Calculations on SnMgRb₂Te₄ [I-42m] with HSE06 yield a calculated least direct gap of 1.97 eV.

With r2SCAN+U, we obtain for CrLiP₂O₇ [C2] a calculated least direct gap of 3.50 eV.

Calculations on calcite-type FeBO3 [R-3c] with HSE06 yield a calculated least direct gap of 3.69 eV.

As measured, HfSrO3 (Pnma) has a band gap of 6.1 eV (film, spectroscopic ellipsometry). Calculations on HfSrO₃ [Pnma] with HSE06 yield a calculated least direct gap of 5.87 eV and a calculated band gap with spin-orbit coupling of 5.76 eV.

With HSE06, we obtain for Sc₂MgO₄ [Fd-3m] a calculated least direct gap of 5.73 eV.

Calculations on TaLi₇O₆ [R3] with HSE06 yield a calculated least direct gap of 6.40 eV, a calculated band gap with spin-orbit coupling of 6.14 eV, a density of 4.23 g/cm³ and an energy above competing phases of 32 meV/atom.

With HSE06, we obtain for W₂Sr₃O₉ [R-3c] a calculated least direct gap of 4.24 eV, a calculated band gap with spin-orbit coupling of 4.15 eV, a density of 7.12 g/cm³ and an energy above competing phases of 31 meV/atom.

With HSE06, we obtain for YTa3O9 [P21/m] a calculated least direct gap of 4.28 eV, a density of 8.52 g/cm³ and an energy above competing phases of 6 meV/atom.

When ZnS (F-43m) is measured, the band gap is 3.8 eV (zincblende, direct). Calculations on sphalerite (ZnS) with HSE06 yield a calculated least direct gap of 3.37 eV.

With HSE06+D3, we obtain for chalcopyrite BeSnAs2 [I-42d] a calculated least direct gap of 1.42 eV, a calculated band gap with spin-orbit coupling of 1.14 eV, a density of 5.45 g/cm³ and an energy above competing phases of -72 meV/atom.

Calculations on ScNaCl₄ [Pbcn] with HSE06 yield a calculated least direct gap of 5.41 eV.

Calculations on AlSbO₄ [Cmmm] with HSE06 yield a calculated least direct gap of 3.82 eV.

With HSE06, we obtain for AlInTe₃ [Cc] a calculated least direct gap of 1.84 eV, a calculated band gap with spin-orbit coupling of 1.44 eV, a density of 4.98 g/cm³ and an energy above competing phases of 7 meV/atom.

With HSE06, we obtain for Cu₂GeTe₂S [Cmc2₁] a calculated least direct gap of 0.62 eV.

With HSE06, we obtain for Na₂Se₂ [P6₃/mmc] a calculated least direct gap of 1.42 eV.

In the lab, Ga3InN4 (alloy, P63mc) shows a band gap of 2.55 eV (film, 105 nm, 295 K, optical transmission). Calculations on Ga₃InN₄ [Cm] with HSE06 yield a calculated least direct gap of 2.21 eV, a density of 6.39 g/cm³ and an energy above competing phases of 72 meV/atom.

Calculations on In4AsP3 [Amm2] with B3LYP yield a calculated least direct gap of 0.92 eV, a calculated band gap with spin-orbit coupling of 0.86 eV, a density of 4.73 g/cm³ and an energy above competing phases of 6 meV/atom.

Experimentally, ZnBa2S3 (Pnma) has a band gap of 3.18 eV (powder, optical absorption spectrum). With HSE06, we obtain for ZnBa₂S₃ [Pnma] a calculated least direct gap of 2.91 eV.

Calculations on Mg2GeSiP4 [I-4] with HSE06 yield a calculated least direct gap of 2.10 eV.

With PBEsol, we obtain for PbZrO4 [P2/c] a calculated least direct gap of 1.92 eV and a calculated band gap with spin-orbit coupling of 1.83 eV.

With HSE06+D3, we obtain for GeBrF₃ [Cmc2₁] a calculated least direct gap of 5.56 eV, a calculated band gap with spin-orbit coupling of 5.42 eV, a density of 3.20 g/cm³ and an energy above competing phases of 15 meV/atom.

In experiments on SnMgN2 (alloy, Fm-3m), the band gap is 2.3 eV. Calculations on SnMgN₂ [Pna2₁] with HSE06 yield a calculated least direct gap of 2.32 eV, a calculated band gap with spin-orbit coupling of 2.32 eV, a density of 5.13 g/cm³ and an energy above competing phases of -35 meV/atom.

Calculations on Sn₃Sr₄O₁₀ [I4/mmm] with HSE06 yield a calculated least direct gap of 4.22 eV.

With HSE06, we obtain for Ta₂LaSrO₃N₃ [R32] a calculated least direct gap of 2.51 eV, a calculated band gap with spin-orbit coupling of 2.29 eV, a density of 8.61 g/cm³ and an energy above competing phases of 14 meV/atom.